Calculated properties

Within r²SCAN, SrMoSe4 [#88] is found to have a cell volume per atom of 30 Å³/atom.
InBiTa2O8 [P-1] (+1.6% biaxial strain in the (001) plane) was studied in HSE, where its cell volume per atom equals 13 Å³/atom.
Within r2SCAN+rVV10, IrRhAl2 [#225] is found to have a cell volume per atom of 13 Å³/atom.
SrCaMg4Al2Sn2 [#38] was studied in GGA-PBEsol, where its lowest ω_opt(Γ) (< 0 if imaginary) equals 64.15 cm^-1.
Within r²SCAN, MgPd5 [#65] ((001) in-plane biaxial strain of +2.4%) is found to have a N(E) within ~0.2 eV of EF of 0.983 states/eV per atom, a ΔE vs. the undeformed cell of 6.629 meV/atom and a mean in-plane stress (negative in compression) of 2.419 GPa.
Within r²SCAN, Sn2GeSi2 [R-3m] (+1.6% biaxial strain in the (0001) plane) is found to have an a-axis length of 4.249 Å, a length of lattice vector c of 51.58 Å, a crystal density of 4.525 g/cm3, a ⟨dNN⟩ of 2.513 Å, a minimum first-shell distance around Sn of 2.595 Å and a first-shell Sn bond distance (max.) of 2.833 Å.
indium(III) antimonide (InSb) ([110] axis strained uniaxially by +3.6%) was studied in LDA, where its lowest ω_opt(Γ) (< 0 if imaginary) equals 171.8 cm^-1.
Mo2Ge [P-3m1] was studied in vdW-DF2, where its cell volume per atom equals 17 Å³/atom.
Within r²SCAN, geikielite (MgTiO3) [R-3] is found to have a cell volume per atom of 10 Å³/atom. Experiment gives it a volume of 10.25 Å³/atom (diffraction).
Within LDA, Ag2WS4 [I-42m] is found to have a lowest ω_opt(Γ) (< 0 if imaginary) of 51.49 cm^-1.
Within LDA, LiCu2Si [#225] (P = 10 GPa) (remark: without LO-TO splitting) is found to have a highest phonon wavenumber at q = 0 (without LO–TO splitting) of 501 cm^-1.
Within SCAN, TiIrCuAl6 [#99] is found to have a N(E) within ~0.2 eV of EF of 0.383 states/eV per atom.
Within r²SCAN, HZnOF [Pnma] (+4.5% shear strain between [100] and [010]) is found to have a ΔE vs. the undeformed cell of 2.107 meV/atom and a σ_shear of 1.601 GPa.
RbTlTeSe4 [Cm] was studied in GGA-PBEsol (remark: without LO-TO splitting), where its highest phonon wavenumber at q = 0 (without LO–TO splitting) equals 236 cm^-1.
Sc2HfCdC [P4/mmm] was studied in LDA, where its cell volume per atom equals 18 Å³/atom.
ScHfP2 [#166] was studied in GGA-PBEsol (remark: without LO-TO splitting), where its highest phonon wavenumber at q = 0 (without LO–TO splitting) equals 361 cm^-1.